BiDyBa$_{2}$O$_{6}$ (space group Fm$\bar{3}$m, no. 225) (external pressure of 8 GPa) was studied in r²SCAN, where its computed band gap equals 0.00 eV. Within SevenNet-l3i5 (machine-learned potential), Co$_{4}$Fe$_{3}$Si$_{2}$ (space group P$\bar{3}$m1, no. 164) is found to have a volume of 11.0 Å³/atom. Within HSE, SiGe (space group R3m, no. 160) is found to have a volume of 21.3 Å³/atom. ZnBeSiGeAs$_{4}$ (space group C2, no. 5) (ordered I$\bar{4}$ structure) was studied in HSE, where its volume equals 20.7 Å³/atom. Within r²SCAN, Cu$_{2}$K$_{4}$AsSb (space group Amm2, no. 38) (uniaxially strained by -3% along [100]) is found to have a volume of 29.9 Å³/atom. Within GGA-PBEsol, strontium orthovanadate (Sr$_{3}$V$_{2}$O$_{8}$) (space group C2, no. 5) (under biaxial strain of -0.8% in the (001) plane) (remark: doubtful) is found to have a hole mass (harmonic mean over directions) of 1.965 m_e. Co3AsO8 (space group R-3m) (at 20 GPa) was studied in v2-sregTM, where its net magnetic moment equals 0.17 μB/atom. Within r²SCAN, Cd$_{4}$Rh$_{2}$Mn (space group P4/mmm, no. 123) is found to have a volume of 18.6 Å³/atom. TiMgS$_{3}$ (space group C2/c, no. 15) was studied in MACE-MPA-0 (machine-learned potential), where its bulk modulus equals 46 GPa. Within MACE-MPA-0 (machine-learned potential), SnFe$_{6}$Si (space group P4/mmm, no. 123) is found to have a lowest optical phonon at the zone centre (negative if imaginary) of 117.0 cm⁻¹. Within GFN1-xTB (tight binding), GeSiC (space group P-3m1) (-3.6% biaxial strain in the (0001) plane) is found to have a volume of 15.1 Å³/atom. BiSc$_{2}$Se (space group Pmmn, no. 59) was studied in GGA-PBEsol, where its formation energy equals -1.17 eV/atom. Within r²SCAN, Ir3RuO8 (space group R-3) is found to have a density of states within about 0.4 eV of the Fermi level of 0.606 states/eV per atom. Al$_{4}$SnRhSc (space group P4/mmm, no. 123) (under biaxial strain of +1% in the (100) plane) was studied in r²SCAN+SOC, where its computed band gap equals 0.00 eV. Cr$_{8}$Ta (space group I4/mmm, no. 139) was studied in GGA-PBEsol, where its density of states within about 0.2 eV of the Fermi level equals 0.620 states/eV per atom. Within MACE-MPA-0+D3(BJ) (machine-learned potential), HfZrO4 (space group I41/a) is found to have a volume of 11.3 Å³/atom. Fe$_{4}$Hf$_{5}$Ge (space group P4/mmm, no. 123) was studied in LDA, where its volume equals 15.1 Å³/atom. body-centered cubic vanadium metal (under biaxial strain of -2% in the (111) plane) was studied in MEAM (force field), where its volume equals 13.7 Å³/atom. Measurements on unstrained V (Im-3m) find a volume of 13.88 Å³/atom (diffraction). Rh5Pt4 (space group I4/mmm) was studied in N12, where its density of states within about 0.2 eV of the Fermi level equals 1.865 states/eV per atom. carbon dioxide (CO$_{2}$) (space group Pbcn, no. 60) (external pressure of 0.5 GPa) was studied in vdW-DF2, where its volume equals 14.1 Å³/atom. Measurements on CO2 (Pa-3) at ambient pressure find a volume of 14.82 Å³/atom (150 K, diffraction). Within r²SCAN, GaCoFeV (space group F$\bar{4}$3m, no. 216) (remark: doubtful) is found to have a density of states within about 0.4 eV of the Fermi level of 0.660 states/eV per atom, a spin polarisation near the Fermi level of 41.09 % and a largest spin moment on one atom of 1.083 μB. ScNi2Cd (space group Fm-3m) (on the lattice of ScPd2Cd) was studied in GGA-PBEsol, where its density of states within about 0.2 eV of the Fermi level equals 0.779 states/eV per atom, its mean Fermi velocity equals 4.524 10⁵ m/s, its shear modulus (Hill average) equals 23.75 GPa, its Young's modulus (Hill average) equals 63.32 GPa, its elastic constant C11 equals 78.78 GPa and its elastic constant C12 equals 55.50 GPa. Within r²SCANh, GaAlFe$_{2}$K$_{2}$H$_{12}$ (space group C2, no. 5) (under biaxial strain of -1.5% in the (001) plane) is found to have a computed smallest direct gap of 2.912 eV. Within N12, RhIrFe$_{2}$Al$_{4}$ (space group P4/mmm, no. 123) (lattice parameters set to Ti$_{4}$Fe$_{2}$IrRh values) is found to have a net magnetic moment of 0.00 μB/atom. Within GGA-PBEsol, ZnMgRu$_{2}$Cr (space group Pmmn, no. 59) is found to have a volume of 13.8 Å³/atom. dizirconium silicide (Zr$_{2}$Si) (space group I4/mmm, no. 139) was studied in GGA-PBEsol, where its formation energy equals -0.76 eV/atom. When Zr2Si (CuAl2 type, I4/mcm) is measured, the formation enthalpy is -50 kcal/mol (298 K). Within OFR2, HgCu$_{2}$SiS$_{4}$ (space group I$\bar{4}$2m, no. 121) is found to have a volume of 19.0 Å³/atom. C$_{6}$F$_{4}$I$_{2}$ (space group P2$_{1}$/c, no. 14) (external pressure of 2 GPa) was studied in r²SCAN+D3(BJ)-ATM+SOC, where its computed band gap equals 3.21 eV. Cu$_{2}$Cd$_{4}$S$_{5}$O (space group C2/m, no. 12) was studied in HSE, where its computed band gap equals 0.00 eV. I2Br (space group C2) was studied in r²SCAN+D3(BJ), where its lattice constant a equals 7.016 Å, its lattice constant b equals 5.557 Å, its lattice constant c equals 12.76 Å, its density equals 4.563 g/cm³, its mean distance to the nearest neighbour equals 2.758 Å and its β of the conventional cell equals 102.4 °. PbCaTe$_{2}$ (space group P4/mmm, no. 123) was studied in r²SCAN, where its elastic Debye temperature equals 204.7 K. Within r²SCAN+rVV10, Sn2SiPTe2 (space group P-4m2) is found to have a density of states within about 0.2 eV of the Fermi level of 0.493 states/eV per atom.